compound & symmetry & case & functional & remark & result & experiment \\
\hline
Na2TlPSe4 & I-42m & at 6 GPa & r2SCAN & - & average volume per atom 23.6 Å^3/atom & - \\
LiAlSe2 & I-42d & on the lattice of LiAlS2 & HSE06 & - & computed smallest valence-to-conduction band gap at the same k-point 3.467 eV & unstrained LiAlSe2 (Pna21): band gap 3.6 eV (powder, optical band gap) \\
Ba2Bi2O2TeS2 & C2/m & - & MS0 & doubtful & hole conductivity effective mass (directional harmonic mean) 0.582 m₀ & - \\
Heusler TaCo2Ga & - & -2.4% biaxial strain in the (001) plane & PBEsol+SOC & - & magnetic moment 0.41 μB per atom & - \\
VRuPtAu & Pmmm & -3% biaxial strain in the (100) plane & PBEsol & - & wavenumber of the lowest-lying optical phonon at the Brillouin zone centre (negative if imaginary) -51.89 cm⁻¹ & - \\
CdZn3Se4 & P3m1 & on the lattice of CdZn3S4 & r2SCAN & - & computed bandgap energy 1.83 eV & CdZn3Se4 (alloy, F-43m): band gap 2.46 eV (film, 15 K, photoluminescence) \\
Zn4Te3Se & P-43m & - & PET-MAD-S 1.6 (machine-learned potential) & - & orientation-averaged phonon thermal conductivity at room temperature 16.13 W/(m K); average lattice thermal conductivity of the isotopically pure crystal at room temperature 16.74 W/(m K) & - \\
Mg2BeO3 & Cc & - & r2SCAN+D3(BJ)-ATM & - & electron effective mass m* 0.40 m₀ & - \\
MnZnGa & P4/nmm & - & HISS & doubtful & average volume per atom 16.9 Å^3/atom & - \\
PtNiCu2 & P4/mmm & - & LDA & - & DOS near EF (about ±0.4 eV) 1.320 states/eV per atom & - \\
ScPdCoIn & F-43m & - & HSE06 & - & magnetic moment 0.34 μB per atom & - \\
WCu & P4/mmm & - & r2SCAN & - & DOS near EF (about ±0.2 eV) 0.821 states/eV per atom; average Fermi velocity 4.870 10⁵ m/s; intraband plasma frequency ωp (isotropic average) 7.237 eV; Drude plasma frequency for light polarized in the basal plane 7.977 eV; c-axis unscreened plasma energy 5.467 eV; mean ρ0 × λ over crystal directions 6.124 10⁻¹⁶ Ω m² & - \\
Y2CBr2 & R-3m & - & HSE06+D3 & - & average volume per atom 23.9 Å^3/atom & - \\
Sc2PtPd & Fm-3m & - & PBEsol & without LO-TO splitting & highest Γ-point phonon frequency 251 cm⁻¹ & - \\
Cu3Si2 & C2/m & - & HSE06 & - & DOS near EF (about ±0.2 eV) 0.217 states/eV per atom & - \\
MgGe2HgTe4 & P2/m & on the lattice of MgSn2HgTe4 & HSE06 & - & computed bandgap energy 0.00 eV & - \\
CsRb3Na4Se2Te2 & I4mm & - & LDA & - & electron effective mass m* 0.21 m₀ & - \\
La2Ag3AuSi4 & C222 & - & HSE12 & - & average volume per atom 19.6 Å^3/atom & - \\
CoIn2Cu & P4/mmm & - & HSE12s & not the ground state; doubtful: it relaxed to a cell whose proportions differ from the given one's by over 8% & DOS near EF (about ±0.2 eV) 0.247 states/eV per atom; electron spin polarization in an energy window around EF 1.07 %; largest atomic spin magnetic moment 2.056 μ_B & - \\
AlInTeS5 & P1 & on the lattice of InGaTeS5 & HSE06 & without LO-TO splitting & highest Γ-point phonon frequency 487 cm⁻¹ & - \\
Sc6WO12 & R-3 & - & HISS & - & average volume per atom 11.2 Å^3/atom & volume 11.66 Å³/atom (diffraction) \\
In3Al2P4Sb & R3m & - & r2SCAN & - & wavenumber of the lowest-lying optical phonon at the Brillouin zone centre (negative if imaginary) 30.70 cm⁻¹ & - \\
Y2AsN & P4/mmm & at 2.5 GPa & MACE-MPA-0 (machine-learned potential) & - & wavenumber of the lowest-lying optical phonon at the Brillouin zone centre (negative if imaginary) -223.2 cm⁻¹ & - \\
Ni3Sb & Pm-3m & - & HSE06 & without LO-TO splitting & highest Γ-point phonon frequency 254 cm⁻¹ & - \\